Computed values

* RbOsOBr4 (C2/m, No. 12): rev-vdW-DF2 mean atomic volume 26.1 Å^3/atom
* Ba2BiTaO6 (C2/m, No. 12): MACE-MPA-0 (machine-learned potential) mean atomic volume 16.3 Å^3/atom
* alpha-cristobalite germania (P4_12_12, No. 92): DFT (r2SCAN) mean atomic volume 14.7 Å^3/atom; vs experiment: GeO2 (P42/mnm): volume = 9.21 Å³/atom (diffraction)
* Sn2GeTeSe3 (P1, No. 1), P1 configuration, 42% heteroatomic pairs: DFT (r2SCAN) mean atomic volume 27.8 Å^3/atom
* PbCdSn2TeSe3 (Pmmm, No. 47): DFT (r2SCAN) mean atomic volume 27.9 Å^3/atom
* InScN2 (P3m1): N12 mean atomic volume 13.8 Å^3/atom
* SiTe2 (Pa-3): LDA+SOC mean atomic volume 25.0 Å^3/atom
* C10H5F5Fe (P21/m): rVV10 mean atomic volume 10.3 Å^3/atom; vs experiment: volume = 10.81 Å³/atom (100 K, diffraction)
* In2S3 (Cc), -3% uniaxial strain along [010]: DFT (PBEsol) mean atomic volume 25.3 Å^3/atom; vs experiment: unstrained In2S3 (R-3c): volume = 21.83 Å³/atom (diffraction)
* U2Ni3Al (P6_3/mmc, No. 194): DFT (PBEsol) mean atomic volume 14.6 Å^3/atom
* Co4Pd5PtNi2 (P1), P1 order with 40% unlike pairs: PET-OMat-S (machine-learned potential) mean atomic volume 13.4 Å^3/atom
* alpha-Zn3P2 (P42/nmc), -1% biaxial strain in the (001) plane: DFT (PBEsol) mean atomic volume 17.7 Å^3/atom; vs experiment: unstrained Zn3P2 (P42/nmc): volume = 18.59 Å³/atom (diffraction)